Calculated properties

Task: estimate the DFT (r2SCAN) result for α-quartz germanium(IV) oxide (P3₁21, No. 152) (under uniaxial strain of -3% in the [0001] direction) (remark: doubtful).
Answer: harmonic mean of the directional hole effective masses 3.791 m_e

Task: estimate the DFT (PBEsol) result for HfSi₆CGe₆ (Cm, No. 8).
Answer: DOS within ~0.4 eV of EF 0.280 states/eV per atom

Task: estimate the DFT (r2SCAN) result for CdZnSr₄Si₄O₂S₁₂ (P4̄, No. 81) (under uniaxial strain of +3% in the [100] direction).
Answer: me* 0.39 m_e

Q: What does PET-OMAD-S (machine-learned potential) give for Cu2HgSiSeS2Te (Cm)?
A: The volume is 22 Å3/atom.

Q: What does rev-vdW-DF2 give for InPS₂Se₂ (P1, No. 1)?
A: The min. optical phonon freq. at Γ (imag. as negative) is 63.86 1/cm.

Task: estimate the DFT (r2SCAN) result for TiGaCr₃Se₈ (R3m, No. 160) (magnetic configuration: parallel).
Answer: largest atomic spin magnetic moment 3.100 μB

Task: estimate the hybrid DFT (HSE06) result for Bi₈PdZnRh₂ (I4/mmm, No. 139).
Answer: DOS within ~0.4 eV of EF 0.290 states/eV per atom

Task: estimate the DFT (r2SCAN) result for Y₂Ba₂O₅ (C2/m, No. 12).
Answer: volume 17 Å3/atom

Q: What does PET-OMat-S (machine-learned potential) give for AlRhCo (P3m1, No. 156)?
A: The formation energy from the elements is -0.1 eV per atom.

Task: estimate the r2SCAN+D3(BJ) result for SnV₂TiS₈ (P2/m, No. 10).
Answer: magnetic moment 0.2 μB per atom

Task: estimate the PBEsol+DMFT result for Al₂FeTa₆ (P6̄2m, No. 189).
Answer: theoretical band-gap energy 0.0 eV

Q: What does TM give for Cr₂YSi₂ (I4/mmm, No. 139) (biaxial ε∥ = +2%, (001) plane)?
A: The magnetic moment is 0.0 μB per atom.

Task: estimate the TM result for FeMgO₂ (P4/mmm, No. 123).
Answer: DOS within ~0.4 eV of EF 0.548 states/eV per atom, spin polarisation near the Fermi level -90.75 % and largest atomic spin magnetic moment 3.602 μB

Task: estimate the DFT (PBEsol) result for Ti₂SrO₄ (Cmcm, No. 63).
Answer: theoretical band-gap energy 0.0 eV

Q: What does r2SCAN+rVV10 give for Sn₂WNbTe₈ (Pmm2, No. 25)?
A: The volume is 29 Å3/atom.

Task: estimate the hybrid DFT (HSE06) result for CuMoNb₂ (P4/mmm, No. 123).
Answer: DOS within ~0.2 eV of EF 0.613 states/eV per atom and mean Fermi speed 5.016 10⁵ m/s

Q: What does DFT (PBEsol) give for Sc₅AsBi₄ (Immm, No. 71)?
A: The volume is 25 Å3/atom.

Q: What does DFT (PBEsol) give for Cd₄Pb₂Se₃Te₃ (Cm, No. 8)?
A: The harmonic mean of the directional hole effective masses is 0.711 m_e.

Q: What does DFT (PBEsol) give for PtHf₈ (I4/mmm, No. 139)?
A: The DOS within ~0.2 eV of EF is 1.307 states/eV per atom.

Task: estimate the r2SCAN0 result for CrOBrCl3 (P1) (remark: doubtful: a missing or small moment may come from starting with too little spin, or none).
Answer: theoretical band-gap energy 1.2 eV

As measured, C8H8N4O2 (P21/c) at ambient pressure has a volume of 8.95 Å³/atom (100 K, diffraction).
Task: estimate the rVV10 result for C8H8N4O2 (P21/c) (at 2 GPa).
Answer: volume 8 Å3/atom

Task: estimate the PET-OMAD-S (machine-learned potential) result for carbon bisulfide (Cmce, No. 64) (pressure: 1.5 GPa) (remark: doubtful: it includes the strain energy of another functional's geometry).
Answer: ΔH relative to P42/mnm -12.17 meV per atom

Task: estimate the PBEsol+DMFT result for Ta₂CrCN₂ (I4/mmm, No. 139).
Answer: largest lasting magnetic moment of any d shell in the paramagnetic regime 1.415 μB and largest instantaneous d-shell magnetic moment 2.231 μB

Task: estimate the DFT-LDA result for copper zinc tin sulphide (C2, No. 5).
Answer: energy relative to the I4̄2m ordering -2.623 meV per atom

Q: What does SevenNet-l3i5 (machine-learned potential) give for InAg₆Cu₂ (Immm, No. 71)?
A: The arithmetic mean of the Voigt and Reuss shear moduli is 16.61 GPa, the VRH-averaged elastic modulus E is 46.96 GPa, the Poisson's ratio (Voigt–Reuss–Hill average) is 0.414, the longitudinal wave velocity of the polycrystalline aggregate is 3.437 km s⁻¹, the transverse sound velocity vt of the polycrystalline aggregate is 1.319 km s⁻¹ and the Debye temperature from elastic constants is 172.6 K.

Task: estimate the SevenNet-l3i5 (machine-learned potential) result for NbZrLaO₆ (P3̄1c, No. 163).
Answer: bulk modulus B 127 GPa

Task: estimate the hybrid DFT (HSE06) result for SrCaOsH6 (F-43m).
Answer: theoretical band-gap energy 3.8 eV

Experimentally, Sc2O3 (Ia-3) has a band gap of 6.0 eV (approximate).
Task: estimate the hybrid DFT (HSE06) result for Sc2O3 (Pbca).
Answer: theoretical band-gap energy 5.7 eV

Q: What does DFT (PBEsol) give for PtFeMnTi (F4̄3m, No. 216) (biaxial ε∥ = +2.25%, (001) plane)?
A: The crystal density is 10.78 g cm⁻³, the average nearest-neighbor distance is 2.607 angstrom, the min. Pt–1NN distance is 2.607 angstrom, the first-shell Pt bond distance (max.) is 2.607 angstrom and the lattice strain Δd/d0 of the (001) planes is -2.827 %.

Task: estimate the DFT (r2SCAN) result for Hg₂U (P6/mmm, No. 191).
Answer: magnetic moment 1.1 μB per atom

Q: What does DFT (PBEsol) give for Mg₄S₂SeTe (P3m1, No. 156)?
A: The theoretical min. direct gap is 1.364 eV.

Task: estimate the DFT (r2SCAN) result for In₂AgAu₂Pt (R3m, No. 160) (pressure: 4.5 GPa).
Answer: volume 20 Å3/atom